When VSe (Cmcm) is calculated with PBEsol, the cell parameter a is 3.778 Å, the length of lattice vector b is 5.952 Å, the cell parameter along the c axis is 5.937 Å, the ρ_calc is 6.462 g/cm³, the average nearest-neighbor distance is 2.550 Å and the d_min(Se–first shell) is 2.550 Å.
When trigonal Ga2SSe3Tl2 (P3m1) (at 1 GPa) is calculated with PBE+D3(BJ), the cell parameter a is 3.885 Å, the cell parameter along the c axis is 15.78 Å, the ρ_calc is 6.579 g/cm³, the average nearest-neighbor distance is 2.561 Å, the d_min(Ga–first shell) is 2.508 Å and the largest Ga–ligand distance in the first coordination shell is 2.618 Å.
We ran PBE on GaAl3O6 (R3) (-1.2% biaxial strain in the (0001) plane) and found that its cell parameter a is 4.814 Å, its cell parameter along the c axis is 13.33 Å, its ρ_calc is 4.593 g/cm³, its average nearest-neighbor distance is 1.874 Å, its d_min(Ga–first shell) is 1.917 Å and its largest Ga–ligand distance in the first coordination shell is 2.108 Å.
When tetragonal Hf2O8TiZr (I-42m) (-2% uniaxial strain parallel to [110]) is calculated with r2SCAN, the cell parameter a is 5.012 Å, the cell parameter along the c axis is 10.41 Å, the ρ_calc is 7.931 g/cm³, the average nearest-neighbor distance is 1.970 Å, the d_min(Ti–first shell) is 1.843 Å and the largest Ti–ligand distance in the first coordination shell is 1.882 Å.
We ran PBE+U on tetragonal Cs2F5MnRb (P4/mbm) and found that its cell parameter a is 7.847 Å and its cell parameter along the c axis is 7.027 Å.
We ran PBE on rhombohedral HgSeTeZn (R3m) (-3% uniaxial strain parallel to [0001]) and found that its cell parameter a is 4.441 Å, its cell parameter along the c axis is 20.82 Å, its ρ_calc is 6.621 g/cm³, its average nearest-neighbor distance is 2.574 Å, its d_min(Hg–first shell) is 2.711 Å and its largest Hg–ligand distance in the first coordination shell is 2.818 Å.
When AgVO2 (P41212) is calculated with PBE+U, the cell parameter a is 5.859 Å and the cell parameter along the c axis is 7.195 Å.
We ran PBE on trigonal AlInNSb (P3m1) and found that its cell parameter a is 3.940 Å, its cell parameter along the c axis is 6.609 Å, its ρ_calc is 5.188 g/cm³ and its average nearest-neighbor distance is 2.175 Å.
We ran PBEsol on PtPd3Ni2Si3 (Amm2) (-1% uniaxial strain along [001]) and found that its cell parameter a is 3.545 Å, its length of lattice vector b is 10.59 Å, its cell parameter along the c axis is 6.210 Å, its ρ_calc is 10.20 g/cm³, its average nearest-neighbor distance is 2.356 Å and its d_min(Pt–first shell) is 2.372 Å.
We ran r2SCAN on monoclinic ordered Sn0.2Ge0.8Te (Cm) ((001) biaxial strain, ε = -1.2%) and found that its cell parameter a is 7.266 Å, its length of lattice vector b is 21.01 Å, its cell parameter along the c axis is 4.475 Å, its ρ_calc is 6.030 g/cm³, its average nearest-neighbor distance is 2.821 Å and its d_min(Te–first shell) is 2.798 Å.
We ran PBE+D3(BJ) on hexagonal AlB5N6 (P-62m) ((0001) biaxial strain, ε = +3%) and found that its cell parameter a is 4.664 Å, its cell parameter along the c axis is 6.360 Å, its ρ_calc is 2.288 g/cm³, its average nearest-neighbor distance is 1.530 Å, its d_min(B–first shell) is 1.453 Å and its largest B–ligand distance in the first coordination shell is 1.567 Å.
We ran r2SCAN on orthorhombic MoS9W2 (Cmmm) (at 1 GPa) and found that its cell parameter a is 9.025 Å, its length of lattice vector b is 15.62 Å, its cell parameter along the c axis is 4.641 Å, its ρ_calc is 3.817 g/cm³, its average nearest-neighbor distance is 2.324 Å and its d_min(Mo–first shell) is 2.321 Å.
We ran rVV10 on Sn3GeO4 (Cm) (at 3 GPa) and found that its cell parameter a is 4.928 Å, its length of lattice vector b is 4.693 Å, its cell parameter along the c axis is 11.35 Å, its ρ_calc is 6.232 g/cm³, its average nearest-neighbor distance is 2.087 Å and its d_min(Ge–first shell) is 1.938 Å.
We ran PBE+D3(BJ) on trigonal ordered GaTe0.25Se0.75 (P3m1) and found that its cell parameter a is 3.860 Å, its cell parameter along the c axis is 16.04 Å, its ρ_calc is 5.163 g/cm³, its average nearest-neighbor distance is 2.492 Å, its d_min(Te–first shell) is 2.621 Å and its largest Te–ligand distance in the first coordination shell is 2.621 Å.
When K2V9O19 (C2/m) is calculated with PBE+U, the cell parameter a is 12.66 Å, the length of lattice vector b is 3.838 Å, the cell parameter along the c axis is 15.51 Å and the conventional-cell β is 104.1 °.
We ran PBEsol on rhombohedral COTi2 (R-3m) ((11-20) biaxial strain, ε = -2%) and found that its cell parameter a is 2.971 Å, its cell parameter along the c axis is 14.72 Å, its ρ_calc is 5.393 g/cm³, its average nearest-neighbor distance is 2.075 Å, its d_min(C–first shell) is 2.052 Å and its largest C–ligand distance in the first coordination shell is 2.075 Å.
When rhombohedral N5NbTi4 (R-3m) (-1.6% uniaxial strain parallel to [0001]) is calculated with PBEsol, the cell parameter a is 3.004 Å, the cell parameter along the c axis is 36.39 Å, the ρ_calc is 6.208 g/cm³, the average nearest-neighbor distance is 2.105 Å, the d_min(Nb–first shell) is 2.180 Å and the largest Nb–ligand distance in the first coordination shell is 2.180 Å.
When Ti6CN5 (P2/m) is calculated with r2SCAN, the cell parameter a is 5.213 Å, the length of lattice vector b is 3.009 Å, the cell parameter along the c axis is 7.365 Å, the ρ_calc is 5.307 g/cm³, the average nearest-neighbor distance is 2.116 Å and the conventional-cell β is 90.03 °.
When hexagonal ReS4W (P-6m2) (at 3 GPa) is calculated with rev-vdW-DF2, the cell parameter a is 3.132 Å, the cell parameter along the c axis is 11.88 Å, the ρ_calc is 8.194 g/cm³, the average nearest-neighbor distance is 2.405 Å, the d_min(W–first shell) is 2.407 Å and the largest W–ligand distance in the first coordination shell is 2.407 Å.
When tetragonal Hf2O8ScTa (I-4) ((001) biaxial strain, ε = +1%) is calculated with PBEsol, the cell parameter a is 5.059 Å, the cell parameter along the c axis is 10.22 Å, the ρ_calc is 9.023 g/cm³, the average nearest-neighbor distance is 2.010 Å, the d_min(Sc–first shell) is 2.095 Å and the largest Sc–ligand distance in the first coordination shell is 2.095 Å.
We ran PBE+U on hexagonal CsF9Fe2Rb2 (P63/mmc) and found that its cell parameter a is 6.297 Å and its cell parameter along the c axis is 14.93 Å.
We ran PBE on rhombohedral ordered Sc0.8Al0.2N (R-3m) and found that its cell parameter a is 3.142 Å, its cell parameter along the c axis is 38.32 Å, its ρ_calc is 4.209 g/cm³, its average nearest-neighbor distance is 2.209 Å, its d_min(N–first shell) is 2.138 Å and its largest N–ligand distance in the first coordination shell is 2.241 Å.
When CrNi2P2O8 (P21/c) is calculated with PBE+U, the cell parameter a is 4.864 Å, the length of lattice vector b is 9.589 Å, the cell parameter along the c axis is 8.020 Å and the conventional-cell β is 126.3 °.
When monoclinic O4SiTi (P2) is calculated with PBE, the cell parameter a is 5.923 Å, the length of lattice vector b is 5.411 Å, the cell parameter along the c axis is 9.380 Å, the ρ_calc is 2.319 g/cm³, the average nearest-neighbor distance is 1.683 Å and the conventional-cell β is 90.10 °.
When hexagonal ordered MoSe0.5Te1.5 (P-6m2) ((0001) biaxial strain, ε = -1%) is calculated with rev-vdW-DF2, the cell parameter a is 3.441 Å, the cell parameter along the c axis is 27.74 Å, the ρ_calc is 7.633 g/cm³, the average nearest-neighbor distance is 2.666 Å, the d_min(Mo–first shell) is 2.562 Å and the largest Mo–ligand distance in the first coordination shell is 2.723 Å.
When orthorhombic GePbSiSn (Pmm2) is calculated with PBEsol, the cell parameter a is 4.343 Å, the length of lattice vector b is 4.349 Å, the cell parameter along the c axis is 18.48 Å, the ρ_calc is 6.088 g/cm³, the average nearest-neighbor distance is 2.650 Å and the d_min(Pb–first shell) is 2.670 Å.
We ran r²SCAN+D3(BJ) on hexagonal CGe (P63/mmc) (initial space group P63/mmc) and found that its cell parameter a is 3.210 Å, its cell parameter along the c axis is 7.983 Å, its ρ_calc is 3.946 g/cm³, its average nearest-neighbor distance is 1.853 Å and its minimum distance from Ge to any other atom is 1.853 Å.
When rhombohedral ordered Ta0.25Nb0.75Co2 (R3m) ((0001) biaxial strain, ε = +3%) is calculated with PBEsol, the cell parameter a is 4.840 Å, the cell parameter along the c axis is 22.57 Å, the ρ_calc is 10.13 g/cm³, the average nearest-neighbor distance is 2.464 Å, the d_min(Nb–first shell) is 2.695 Å and the largest Nb–ligand distance in the first coordination shell is 2.965 Å.
When rhombohedral GeSi12Sn (R3m) ((0001) biaxial strain, ε = +1.5%) is calculated with PBEsol, the cell parameter a is 3.960 Å, the cell parameter along the c axis is 66.72 Å, the ρ_calc is 2.904 g/cm³, the average nearest-neighbor distance is 2.374 Å, the d_min(Sn–first shell) is 2.509 Å and the largest Sn–ligand distance in the first coordination shell is 2.588 Å.
We ran PBE on hexagonal-diamond Ge (P63/mmc) (+3% uniaxial strain parallel to [11-20]) and found that its cell parameter a is 4.067 Å, its cell parameter along the c axis is 6.668 Å, its ρ_calc is 4.963 g/cm³, its average nearest-neighbor distance is 2.493 Å, its d_min(Ge–first shell) is 2.493 Å and its largest Ge–ligand distance in the first coordination shell is 2.517 Å. Measurements on Ge (P63/mmc) find a = 3.986, c = 6.577 Å (nanostructure, synchrotron X-ray diffraction). Measurements on unstrained Ge (diamond, Fd-3m) find a density of 5.32 g/cm³ (298 K).
When trigonal Mo3S3Se5W (P3m1) is calculated with PBE+D3(BJ), the cell parameter a is 3.229 Å, the cell parameter along the c axis is 25.01 Å, the ρ_calc is 7.080 g/cm³, the average nearest-neighbor distance is 2.467 Å, the d_min(S–first shell) is 2.408 Å and the largest S–ligand distance in the first coordination shell is 2.416 Å.
When monoclinic HfN6Ti4Zr (C2/m) (+0.8% uniaxial strain parallel to [001]) is calculated with r2SCAN, the cell parameter a is 15.92 Å, the length of lattice vector b is 3.076 Å, the cell parameter along the c axis is 5.384 Å, the ρ_calc is 7.300 g/cm³, the average nearest-neighbor distance is 2.158 Å and the d_min(Zr–first shell) is 2.245 Å.